Computed values

Crystal  Space group  Case  Method  Remark  Result  measured
Al2PAs  P3m1  +2.4% shear strain between [1-100] and [0001]  HSE06@PBE  -  computed bandgap energy 2.38 eV  -
18R-ZnS  -  +0.5% biaxial strain parallel to (0001)  Stillinger-Weber (force field)  -  energy relative to the unstrained structure 0.295 meV/atom; average of the two in-plane principal stresses (tension taken as positive) 0.476 GPa  -
Sc2Al3B3N8  Pm  at 8 GPa  DFT-r2SCAN  -  computed lowest direct bandgap 2.531 eV  -
rhombohedral LaScBi2O6  R3, rhombohedral  -  DFT (LDA)  -  computed lowest direct bandgap 2.958 eV  -
trigonal ordered In0.875Ga0.125Te0.125Se0.875  P3m1, trigonal  -  PET-MAD-S 1.6+D3(BJ) (machine-learned potential)  -  C44 9.77 GPa; polycrystalline Poisson's ratio ν (Hill average) 0.269  -
Ag  R-3m  -  EAM (force field)  -  volume per atom 17.2 Å³/atom  Ag (Fm-3m): volume = 17.05 Å³/atom (293 K, diffraction)
monoclinic Nb6As5P  C2, monoclinic  +2% biaxial strain parallel to (001)  PET-OMAD-S (machine-learned potential)  -  volume per atom 17.5 Å³/atom  -
Pb2TiNbO6  P4/mmm  -3% uniaxial strain along [110]  PW91  doubtful  energy relative to the unstrained structure 6.318 meV/atom  -
trigonal GePbCSn  P3m1, trigonal  -  MACE-MPA-0 (machine-learned potential)  -  volume per atom 22.6 Å³/atom  -
Ge3Si3N8  Pm  -  DFT-r2SCAN  -  electron effective mass m* 0.36 m0  -
orthorhombic NiSi  Pmmn, orthorhombic  at 12 gigapascals  MACE-MPA-0 (machine-learned potential)  doubtful: it relaxed to a cell whose proportions differ from the given one's by over 8%  wavenumber of the lowest-lying optical phonon at the Brillouin zone centre (negative if imaginary) 170.7 1/cm  -
Sn4GeSi7  Cm  +2% uniaxial strain along [010]  DFT-r2SCAN  -  unit cell dimension a 17.92 angstrom; b 4.191 angstrom; c lattice constant 8.280 angstrom; D_calc 4.094 g/cm³; mean NN distance 2.464 angstrom; shortest center-to-vertex distance in the Si coordination polyhedron 2.369 angstrom  -
ordered In0.5Ga0.5S0.5Se0.5  -  2D slab  DFT-PBEsol  without LO-TO splitting  highest phonon wavenumber at q = 0 (without LO–TO splitting) 310 1/cm  -
cubic CaB6  Pm-3m, cubic  +2.4% biaxial strain parallel to (110)  DFT-HSE06  doubtful: it includes the strain energy of another functional's geometry  energy relative to the unstrained structure 11.36 meV/atom  -
rhombohedral MgZn5O6  R3, rhombohedral  -1% biaxial strain parallel to (0001)  DFT-PBEsol  -  volume per atom 11.7 Å³/atom  -
RbLuO2  R-3m  -  DFT-PBE  -  unit cell dimension a 3.444 angstrom; c lattice constant 19.63 angstrom; D_calc 7.223 g/cm³; mean NN distance 2.448 angstrom  a = 3.4, c = 19.1 Å (α-NaFeO2 type), density = 7.6 g/cm³
tetragonal CaMnF4  I4/mcm, tetragonal  -  r2SCAN+rVV10  -  magnetic moment per atom 0.83 Bohr magnetons per atom  -
hexagonal Hf4ZnPbC2  P-6m2, hexagonal  -  MACE-MPA-0 (machine-learned potential)  without LO-TO splitting  highest phonon wavenumber at q = 0 (without LO–TO splitting) 439 1/cm  -
tetragonal Ti2CS2  I4/mmm, tetragonal  at 6 gigapascals  DFT (LDA)  doubtful  average DOS within approximately ±0.2 eV of the Fermi level 0.294 states/eV per atom  -
tetragonal KLaSn2O6  I-42m, tetragonal  -  DFT-PBEsol  -  computed bandgap energy 1.69 eV  -
hexagonal Ca3Ag3PBi2  P-6, hexagonal  -  DFT (LDA)  without LO-TO splitting  highest phonon wavenumber at q = 0 (without LO–TO splitting) 258 1/cm  -
rhombohedral MgBr2  R-3m, rhombohedral  same cell size and shape as MgCl2  PBE+D3(BJ)  -  G_Hill 25.24 GPa; Young's modulus (Voigt–Reuss–Hill average) 65.73 GPa; C11 100.6 GPa; C12 39.45 GPa; C13 33.44 GPa  -
SrGa2Se4  Cccm  +1.2% biaxial strain in the (010) plane  HSE06@PBE  -  computed bandgap energy 2.71 eV  -
FePtPdNi  P2/m  +4.5% uniaxial strain along [100]  DFT (LDA)  -  computed bandgap energy 0.00 eV  -